rhombohedral SrZnO2 (strontium zincate) (R-3m) was studied in vdW-DF2, where its average volume per atom equals 20 A^3/atom. In the lab, SrZnO2 (Pnma) shows a volume of 13.90 Å³/atom (diffraction).

Within PBEsol, triclinic CsAuS2O8 (P-1) is found to have an average volume per atom of 16 A^3/atom. As measured, CsAuS2O8 (P21/c) has a volume of 16.11 Å³/atom (diffraction).

rhombohedral Zn2In2S5 (R3m) (-0.75% biaxial strain in the (11-20) plane) was studied in HSE06+D3, where its average volume per atom equals 22 A^3/atom. Experimentally, unstrained Zn2In2S5 (R3m) has a volume of 22.00 Å³/atom (diffraction).

orthorhombic Zr2Te (Cmcm) (+3% biaxial strain in the (010) plane) was studied in HSE06, where its average volume per atom equals 23 A^3/atom.

Within PBEsol, tetragonal MoRh8 (I4/mmm) (-2% biaxial strain in the (001) plane) is found to have an average volume per atom of 13 A^3/atom.

tetragonal MgHfNbAg (P4mm) was studied in PBEsol, where its average volume per atom equals 19 A^3/atom.

Within r²SCAN, SrCaIr2In8 (Pmm2) is found to have an average volume per atom of 24 A^3/atom.

Within r²SCAN, rhombohedral MoIr (R-3m) is found to have an average volume per atom of 15 A^3/atom. Experimentally, MoIr (Pmma) has a volume of 14.64 Å³/atom (diffraction).

Within PET-OMAD-S (machine-learned potential), trigonal RbCdBiBr6 (P312) is found to have an average volume per atom of 38 A^3/atom.

monoclinic Ba2PbWO6 (C2/m) was studied in SevenNet-0 (machine-learned potential), where its average volume per atom equals 17 A^3/atom.

Within r²SCAN, rhombohedral SbGa4NAs4 (R3m) is found to have an average volume per atom of 22 A^3/atom.

Within CHGNet 0.3.0 (machine-learned potential), trigonal LiCuVF6 (P312) is found to have an average volume per atom of 11 A^3/atom.

Within HSE06+D3, CIn4Cl6O (R3m) is found to have an average volume per atom of 31 A^3/atom.

Within HSE06, tetragonal ZrSnS4 (P-4m2) (-1% uniaxial strain along [001]) is found to have an average volume per atom of 24 A^3/atom.

tetragonal ordered Ge0.5Si0.5O2 (P-42_1m) (-0.8% biaxial strain in the (001) plane) was studied in PET-OMAD-S (machine-learned potential), where its average volume per atom equals 9 A^3/atom.

monoclinic La6GeTe3S2 (C2/m) was studied in PBEsol, where its average volume per atom equals 29 A^3/atom.

monoclinic Cd2Hg3ZnS6 (Cm) (at 8 GPa) was studied in PBEsol, where its average volume per atom equals 22 A^3/atom.

monoclinic Ca8Ni3Pt (Pm) (-0.8% uniaxial strain along [001]) was studied in PET-MAD-S 1.6 (machine-learned potential), where its average volume per atom equals 29 A^3/atom.

orthorhombic Ge2C (C222_1) was studied in PBEsol, where its average volume per atom equals 14 A^3/atom.

orthorhombic Cr3Co13 (Amm2) was studied in PET-OMat-S (machine-learned potential), where its average volume per atom equals 11 A^3/atom.

hexagonal Sc3Pd2GaSn3 (P-6) was studied in PBEsol+D3(BJ)-ATM, where its average volume per atom equals 19 A^3/atom.

hexagonal Co3Pd (P6_3/mmc) (spins alternating (0001) planes) was studied in r²SCAN, where its average volume per atom equals 12 A^3/atom.

monoclinic Au3Li7 (C2/m) was studied in HISS, where its average volume per atom equals 16 A^3/atom.

orthorhombic PbZn3Se2Te2 (Pmm2) was studied in PBEsol, where its average volume per atom equals 29 A^3/atom.

Within rigid-ion Morse (force field), tetragonal Sr2Sc2O5 (P4/mmm) (-2.25% biaxial strain in the (100) plane) is found to have an average volume per atom of 14 A^3/atom.

Within PET-MAD-S 1.6 (machine-learned potential), monoclinic In6S7 (hexaindium heptasulfide) (P2_1/m) (-0.8% uniaxial strain along [010]) is found to have an average volume per atom of 23 A^3/atom. Experiment gives unstrained In6S7 (P21/m) a volume of 22.86 Å³/atom (diffraction).

Within r2SCAN+D3(BJ), orthorhombic CuS2TaO7 (Cmcm) is found to have an average volume per atom of 13 A^3/atom.

Within BEEF-vdW, Ni2CoSn (F-43m) is found to have an average volume per atom of 13 A^3/atom.

Within r2SCAN+rVV10, hexagonal CdSe (cadmium(II) selenide) (P6_3/mmc) is found to have an average volume per atom of 27 A^3/atom. As measured, CdSe (P63mc) has a volume of 28.05 Å³/atom (diffraction).

Within TM, γ-Si3N4 (Fd-3m) (-1.5% biaxial strain in the (111) plane) is found to have an average volume per atom of 8 A^3/atom. Experimentally, unstrained Si3N4 (P63/m) has a volume of 10.39 Å³/atom (200 K, diffraction).

orthorhombic Cd4OS3 (Pmn2_1) (-3% uniaxial strain along [100]) was studied in SevenNet-l3i5 (machine-learned potential), where its average volume per atom equals 23 A^3/atom.

Zr2C (Pnma) was studied in PBEsol, where its average volume per atom equals 17 A^3/atom.